DFT results

Within HSE06, rhombohedral Cd$_{3}$Zn$_{2}$Se$_{2}$Te$_{3}$ [No. 160] (+1.5% biaxial strain in the (0001) plane, other dimensions held) (remark: without LO-TO splitting) is found to have a highest phonon wavenumber at q = 0 (without LO–TO splitting) of 211 cm^-1.
trigonal CaZn$_{7}$O$_{8}$ [No. 156] was studied in SevenNet-l3i5 (machine-learned potential), where its elastic stiffness coefficient c$_{44}$ equals 32.12 GPa, its polycrystalline Poisson's ratio ν (Hill average) equals 0.373, its polycrystalline P-wave velocity equals 5.717 km/s, its isotropic aggregate V$_{S}$ equals 2.576 km/s and its Θ$_{D}$ (elastic) equals 367.8 K.
Ga7P3As3Sb [R3m] (+2.4% uniaxial strain along [0001], other dimensions held) was studied in r²SCANh, where its calculated minimum direct energy gap equals 0.479 eV, its strain energy equals 6.406 meV/atom and its σ (uniaxial, tension positive) equals 3.789 GPa.
Within r²SCAN+D3(BJ), hexagonal WMoS$_{4}$ [No. 187] is found to have a calculated E$_{g}$ of 0.98 eV. When WMoS4 (alloy, P63/mmc) is measured, the band gap is 1.4 eV (photoluminescence at ambient conditions).
Within PBEsol, ilmenite-type SnTiO$_{3}$ is found to have a compression modulus of 38 GPa. As measured, SnTiO3 (R-3) has a bulk modulus of 23 GPa (synchrotron powder diffraction in a diamond anvil cell to 19 GPa).
orthorhombic LuAu$_{4}$In [No. 65] was studied in WC, where its average DOS within approximately ±0.2 eV of the Fermi level equals 0.332 states/eV per atom.
BeO [P42/mnm] was studied in r²SCAN, where its formation energy from the elements equals -2.96 eV per atom. In experiments on BeO (wurtzite, P63mc), the formation enthalpy is -609.6 kJ/mol (298 K).
Within r²SCAN, trigonal InAl$_{5}$As$_{3}$P$_{3}$ [No. 156] (-2% biaxial strain in the (0001) plane) is found to have a lowest optical-branch frequency at the BZ center (negative for an imaginary mode) of 39.27 cm^-1.
trigonal K$_{6}$O$_{2}$S [No. 162] was studied in DD-r²SCANH+SOC, where its calculated minimum direct energy gap equals 3.394 eV.
Ti2Sn2O7 [C2/m] was studied in PBEsol, where its calculated E$_{g}$ equals 0.46 eV.
CaIrO3-type MgSiO$_{3}$ (-2% uniaxial strain along [010]) was studied in HSE06, where its calculated E$_{g}$ equals 7.19 eV. In experiments on unstrained MgSiO3 (enstatite, Pbca), the band gap is 8.8 eV (300 K, normal-incidence specular reflectance).
Ti2Sn2TeS3Se4 [P1] was studied in PBEsol (remark: doubtful), where its m$_{h}$* (harmonic average over directions) equals 0.596 m₀.